Computed values

crystal & space group & case & functional & remark & result & experiment \\
\hline
InGa3Sb2As2 & Amm2 & - & DFT-HSE06 & - & lowest optical phonon frequency at Γ (imaginary shown as negative) 40.09 cm⁻¹ & - \\
L12 PtPd3 & Pm-3m & -1% biaxial strain in the (001) plane & optB86b-vdW & - & lowest optical phonon frequency at Γ (imaginary shown as negative) 133.1 cm⁻¹ & - \\
Ag1 Ga1 Mg2 Te4 & I-42m, #121 & [001] axis strained uniaxially by +4.5% & AM05 & - & E$_{strain}$ 5.844 meV/atom; uniaxial stress (tension positive) 1.216 GPa & - \\
Cs4Cd2SnSi & Amm2 & on the lattice of Cs4Zn2SnSi & DFT (LDA) & - & computed lowest direct band-gap energy E$_{dir}$ 0.242 eV & - \\
ZrTiO4Br4 & C2 & - & r²SCAN+D3(BJ) & - & mass per unit volume 3.895 g/cm³; avg. NN distance r$_{NN}$ 2.047 Å; unit-cell parameter a 6.611 Å; lattice constant b 10.53 Å; unit-cell parameter c 6.794 Å; cell angle beta (conventional cell) 109.5 ° & - \\
Sr2Ni2Ru2Si3Ge & C2 & - & PET-OMat-S (machine-learned potential) & - & bulk elastic modulus 78 GPa & - \\
CaMgAsO4F & C2/c & - & DFT-PBEsol & - & atomic volume 12.1 Å^3/atom & volume 12.11 Å³/atom (diffraction) \\
NbPtAl2 & P4/mmm & +1.5% uniaxial strain along [001], other dimensions held & DFT-PBEsol & without LO-TO splitting & highest optical phonon frequency at Γ 333 cm⁻¹ & - \\
As5 Ga2 In3 & R3m, #160 & +1.5% biaxial strain parallel to (0001) & DFT (LDA) & - & atomic volume 26.0 Å^3/atom & - \\
Be1 Cu2 S2 Se2 Sn1 & C2, #5 & - & DFT-PBEsol & doubtful: the gap is so narrow that the bands may be inverted & hole eff. mass (directional harmonic avg.) 0.175 m0 & - \\
Sr2Se3 & I41md & - & mBJ & - & computed band gap 1.03 eV & - \\
Rb1 Sc1 Se2 & P-3m1, #164 & - & DFT-r2SCAN & - & atomic volume 27.9 Å^3/atom & - \\